HSE06 predicts that cubic caesium manganese fluoride (space group Pm-3m) (remark: not the ground state) has a largest atomic spin magnetic moment of 4.321 μB. In experiments on it, the ordered moment is 4.77 μB (for Mn, 10 K, neutron powder diffraction).
PBE+U predicts that trigonal La3Fe5HfO14 (space group P321) has a largest atomic spin magnetic moment of 4.230 μB.
PBE+U gives orthorhombic lanthanum manganese oxide a largest atomic spin magnetic moment of 3.890 μB. Experiment gives LaMnO3 (Pnma) an ordered moment of 3.7 μB (orthorhombic, for Mn, 4.2 K).
LDA predicts that orthorhombic MnTiO4 (space group Cmmm) (remark: not the ground state) has a largest atomic spin magnetic moment of 2.599 μB.
r2SCAN gives Rb4NiCr2O6 (space group C2/m) a largest atomic spin magnetic moment of 2.790 μB.
PBE predicts that a sheet of NiBr2 has a largest atomic spin magnetic moment of 1.389 μB.
RPBE gives cubic strontium nickel molybdate (space group Fm-3m) a largest atomic spin magnetic moment of 1.591 μB. As measured, Sr2NiMoO6 (I4/m) has an ordered moment of 1.92 μB (for Ni, 2 K, neutron powder diffraction).
WC predicts that orthorhombic HfNbTi2O8 (space group Cmm2) has a largest atomic spin magnetic moment of 0.204 μB.
r2SCAN gives VMn5O8 (space group C2/m) a largest atomic spin magnetic moment of 4.520 μB.
r2SCAN gives hexagonal RbSi3VO9 (space group P-6c2) a largest atomic spin magnetic moment of 0.000 μB.
PBE+U predicts that Na3V2NiO6 (space group P-1) has a largest atomic spin magnetic moment of 1.770 μB.
PBEsol gives InFe3O6 (space group R3) (+3% biaxial strain in the (0001) plane, other dimensions held) a largest atomic spin magnetic moment of 3.811 μB and an average in-plane stress (tensile positive) of 12.21 GPa.